UCo2 (Fd-3m): calculated and measured properties

Lattice constant a
- lab: 7.005 Å (cubic Laves phase (MgCu2 type))
- lab: 6.992 Å (C15, X-ray diffraction)
- lab: 6.99 Å (MgCu2 type)
- lab: 6.992 Å (experimental value quoted from earlier work)
- calculated, DFT-PBEsol: 6.815 Å

Density
- lab: 13.83 g/cm³ (C15)
- calculated, DFT-PBEsol: 14.94 g/cm³
- calculated, DFT-r2SCAN: 14.5 g/cm³

Band gap
- lab: 0 eV (a metal, no gap)
- calculated, DFT-r2SCAN: 0.00 eV
- calculated, DFT (LDA): 0.00 eV
- calculated, PBEsol+SOC: 0.00 eV
- calculated, optB86b-vdW: 0.00 eV
- calculated, DFT-PBEsol: 0.00 eV
- calculated, optPBE-vdW: 0.00 eV
- calculated, OFR2: 0.00 eV

Volume
- lab: 14.16 Å³/atom (diffraction)
- calculated, SevenNet-0 (machine-learned potential): 13.79 Å³/atom
- calculated, optB86b-vdW: 13.48 Å³/atom
- calculated, DFT-r2SCAN: 13.59 Å³/atom
- calculated, SevenNet-l3i5 (machine-learned potential): 13.81 Å³/atom
- calculated, DFT-PBEsol: 13.18 Å³/atom
- calculated, MACE-MPA-0 (machine-learned potential): 13.87 Å³/atom

Bulk modulus
- lab: 157.5 GPa
- calculated, DFT-PBEsol: 222 GPa